Simulation summary

Within BEEF-vdW, Y4SbS3 in I4/mmm (remark: doubtful: the average over energy may be far from the value at the Fermi level itself, and can even change the other way) is found to have a DOS within ~0.2 eV of E_F of 0.463 states/eV per atom.

Within PBEsol, MgAgSeSO6 in Cm is found to have an incompressibility of 53 GPa.

In2GaAsSb2 in P-4m2 (at 8 GPa) was studied in LDA, where its cell volume per atom equals 26.5 Å³/atom.

Sc2O3 (scandium oxide) in C2/m was studied in r²SCAN, where its calculated E_gap equals 4.37 eV. As measured, Sc2O3 (Ia-3) has a band gap of 5.7 eV.

CuAl in Pm-3m (+2.4% biaxial strain in the (001) plane, other dimensions held) was studied in LDA (remark: without LO-TO splitting), where its highest phonon wavenumber at q = 0 (without LO–TO splitting) equals 231 1/cm.

WMoPtAl9 intermetallic in P312 was studied in MACE-MPA-0 (machine-learned potential), where its formation enthalpy equals -0.29 eV/atom.

NiSn in P63/mmc (+0.75% uniaxial strain along [0001]) was studied in LDA, where its cell volume per atom equals 16.4 Å³/atom. Experimentally, unstrained NiSn (P63/mmc) has a volume of 18.18 Å³/atom (diffraction).

Br2HY in P63/mmc ((0001) plane strained biaxially by +1.2%) was studied in r2SCAN+D3(BJ), where its lowest zone-center optical phonon frequency (negative if imaginary) equals 18.65 1/cm.

Within PBEsol, ZrRhPdAu in Pmmm (-0.8% uniaxial strain along [010]) is found to have a cell volume per atom of 15.9 Å³/atom.

Within HSE06, Ti2NbIn intermetallic in Cmmm is found to have a DOS within ~0.4 eV of E_F of 0.739 states/eV per atom.

InGa2Al3Sb6 in P3m1 (at 4 GPa) was studied in PBEsol+D3(BJ), where its cell volume per atom equals 27.1 Å³/atom.

Within SevenNet-l3i5 (machine-learned potential), CaMn2P2 (calcium manganese phosphide) in P-3m1 is found to have a cell volume per atom of 16.9 Å³/atom.

Within HSE06+D3(BJ), HfSSe in P3m1 ((0001) plane strained biaxially by +1%) is found to have a calculated minimum direct band gap of 1.847 eV, a strain energy E_s of 2.302 meV atom⁻¹ and a ⟨σ_∥⟩ (tension positive) of 1.620 GPa.

Cl3GeNa in R3c ((0001) plane strained biaxially by +2.25%) was studied in r²SCAN, where its strain energy E_s equals 1.370 meV atom⁻¹ and its ⟨σ_∥⟩ (tension positive) equals 0.326 GPa.

ordered PbS0.5Se0.25Te0.25 in P4mm was studied in HSE06, where its calculated E_gap equals 0.79 eV.

Al5As2BiP2 in R3m was studied in PET-OMat-S (machine-learned potential), where its incompressibility equals 63 GPa.

Within r2SCAN+D3(BJ), Bi2Te3-type In2Te3 (-1.2% uniaxial deformation along [0001]) is found to have a lowest zone-center optical phonon frequency (negative if imaginary) of -34.42 1/cm.

half-Heusler IrSbTi (+2.4% uniaxial deformation along [110]) was studied in PBEsol, where its strain energy E_s equals 6.019 meV atom⁻¹ and its uniaxial stress (+ tensile, − compressive) equals 4.423 GPa.

Within r²SCAN, CsRbAu2Te2Se4 in C2 (+1% uniaxial strain along [100]) is found to have a lowest zone-center optical phonon frequency (negative if imaginary) of 14.52 1/cm, an average electronic part of the relative permittivity of 6.465 and a mean long-wavelength refractive index of 2.543.

Within r²SCAN, ZnSnF6 (zinc tin fluoride) in R-3 ((0001) plane strained biaxially by +3%) is found to have a total (electronic + ionic) dielectric constant of 5.7.

Sc2SeTe2 in Cc was studied in PET-OMAD-S (machine-learned potential), where its cell volume per atom equals 27.3 Å³/atom.

MgCd2S3 (magnesium cadmium sulfide) in Immm was studied in r2SCAN+rVV10, where its cell volume per atom equals 19.3 Å³/atom.

Within MACE-MPA-0 (machine-learned potential), ordered SrSn2Te2.5S0.5 in C2/m is found to have a lowest zone-center optical phonon frequency (negative if imaginary) of -63.53 1/cm.

Within r²SCAN, Hf2Al in P63/mmc (remark: without LO-TO splitting) is found to have a highest phonon wavenumber at q = 0 (without LO–TO splitting) of 307 1/cm.